rock-salt CdS (Fm-3m): calculated and measured properties

### Lattice constant a
| source | value | notes |
|---|---|---|
| LDA | 5.333 Å | calculated |
| r²SCAN | 5.46 Å | calculated |
| PBEsol | 5.405 Å | calculated |
| rev-vdW-DF2 | 5.464 Å | calculated |
| PBE+D3(BJ) | 5.414 Å | calculated |
| PBE | 5.501 Å | calculated |
| HSE06 | 5.453 Å | calculated |
| r2SCAN+rVV10 | 5.437 Å | calculated |
| experiment | 5.464 Å | powder |